AuLaGe(11-20) surface (No. 186), 4.5 Å thick film; DFT (PBEsol); surface energy: 1.25 J m-2
O3-RhNaO2, neutral Rh_Na, referenced to the elemental phases, 28 atoms per supercell, biaxial ε_∥ = -3% in (0001); DFT (PBEsol); formation energy: 5.05 eV
AlB2-type TaB2 (P6/mmm), W substituting for Ta, 1 in 8; PET-MAD-S 1.6 (machine-learned potential); substitutional energy: 1.82 eV
ZrHf2S2Se4 (No. 8), Br_S, 1 of 6 replaced; r2SCAN+D3(BJ); lattice parameter a: 6.445 angstrom; b lattice parameter: 11.16 angstrom; unit-cell parameter c: 6.201 angstrom; mean distance between the dopant and its 3 nearest neighbours: 2.818 angstrom; per-atom volume change ΔV/V_0: 0.537 %
Ge5Sn7 (Cm); DFT (PBE); density of states within about 0.4 eV of the Fermi energy: 0.155 states/eV per atom
Ag3ClF2 (No. 139); DFT (PBE); maximum phonon frequency at Γ (simulation cell): 278.7 cm⁻¹
WTaO4(100) surface (No. 65), 7.0 Å thick film; DFT (PBE); work function: 4.74 eV
In8O11N (No. 1), mid pair; DFT-LDA; total magnetic moment per cell: 2 μB; largest on-site spin moment: 0.597 μB
ordered In0.25Ga0.75As (No. 156); DFT (PBE); atomic volume: 25.2 Å³ per atom
Mg2SnO4 (Pbam), (010) surface, 9.8 Å film; DFT (PBEsol); theoretical band gap: 3.04 eV
Al5GaAs6 (No. 8), Pb_Al (site 4 of 5), doped with 6.67% lead; HSE06+D3(BJ) (remark: doubtful: the step to a band edge, which was taken from another method's bands, may not hold here); theoretical largest energy gap near the Fermi level: 0.624 eV; theoretical energy of the lowest unoccupied state relative to the highest occupied state: 0.075 eV
Sr4Sb4Bi3P (No. 107); r2SCAN meta-GGA; density of states within about 0.4 eV of the Fermi energy: 0.312 states/eV per atom
ThGe2(001) surface (No. 63), 6.0 Å thick film; DFT (PBEsol); work function: 3.69 eV
ordered K0.25Rb0.75H (No. 221); DFT (PBEsol); hole effective mass (harmonic mean over directions): 0.786 m₀; Hill-averaged shear modulus G_H: 9.52 GPa; polycrystalline Young's modulus (Hill): 22.97 GPa; maximum phonon frequency at Γ (simulation cell): 604.9 cm⁻¹; E_mix (ref. RbH and KH, both Fm-3m): 5.693 meV per atom; Poisson's ratio from the Hill-averaged bulk and shear moduli: 0.206
LuKS2 (No. 166), neutral V_K, supercell of 28 atoms; r2SCAN meta-GGA; theoretical largest energy gap near the Fermi level: 2.889 eV; theoretical energy of the lowest unoccupied state relative to the highest occupied state: 0.000 eV; vs experiment: LuKS2 (R-3m): optical gap 4.03 eV (at room temperature, by photoluminescence excitation, on Eu-doped single-crystalline platelets)
FePdSn2Pb2 (C2); DFT (PBEsol); atomic volume: 20.9 Å³ per atom
α-GeSe (Pnma), sheet, 4 layers; DFT-LDA; IP: 4.85 eV; vs experiment: GeSe (orthorhombic layered, Pnma): ionisation energy 5.48 eV (XPS)
ordered Nb0.5Ta0.5O2 (No. 8), 2D form, 2 ML; DFT-LDA; cleavage energy: 0.32 J m-2
MnP-type NiSi(001) surface (No. 62), 8.3 Å thick film; r2SCAN meta-GGA; work function: 4.50 eV; vs experiment: NiSi (Pnma): work function 4.82 eV
ordered In0.5Ga0.5N(010) surface (No. 26), 17.5 Å thick film; DFT (PBEsol); surface energy: 1.56 J m-2
ordered InAs0.5Sb0.5(11-20) surface (No. 156), 8.9 Å thick film; DFT (PBEsol); IP: 4.93 eV
ordered Ge0.875Si0.125(110) surface (No. 12), 13.0-Å-thick slab passivated with hydrogen; HSE06@PBE; theoretical minimum direct band gap: 1.137 eV
β-Si3N4(0001) surface, 5.8 Å thick film; r2SCAN meta-GGA (remark: doubtful: it includes the strain energy of another functional's geometry); surface energy: 2.91 J m-2; vs experiment: Si3N4 (phase not stated): mean surface energy 1.8 J/m² (powder, clean, not oxidised)
Fe7Co5Pt2 (Cmmm); MACE-MPA-0 (machine-learned potential); maximum phonon frequency at Γ (simulation cell): 276.8 cm⁻¹